Task: estimate the r2SCAN+rVV10 result for Co2P (dicobalt phosphide) (No. 38).
Answer: largest atomic moment 1.48 μB and size of the spin polarisation at Fermi level 0.0 %

Task: estimate the DFT-r2SCAN result for K4Ta3O8(OH)2 (Amm2).
Answer: net magnetic moment 0.00 μB per atom

Task: estimate the rev-vdW-DF2 result for NaGeCl3 (No. 173).
Answer: formation energy -1.34 eV per atom

Task: estimate the DFT-PBE result for YTaO4 (I41/amd).
Answer: volume 14.9 Å³ per atom
Measurements on YTaO4 (P2/c) find a volume of 12.25 Å³/atom (diffraction).

Task: estimate the r2SCAN+rVV10 result for CuCd(OH)4 (No. 4).
Answer: largest atomic moment 0.70 μB, magnetisation 0.00 T and lead of parallel spins over the best other order -5 meV per magnetic atom

Q: What does DFT-r2SCAN give for SmGaSb2 (No. 20)?
A: The formation energy is -0.75 eV per atom.

Q: What does DFT-HSE06 give for Ba2Sr2Ta2O9 (P321)?
A: The calculated least direct gap is 5.37 eV, the density is 6.95 g/cm³ and the energy above competing phases is 22 meV/atom.

Q: What does DFT-r2SCAN give for TiTaO4 (No. 65)?
A: The volume is 11.2 Å³ per atom.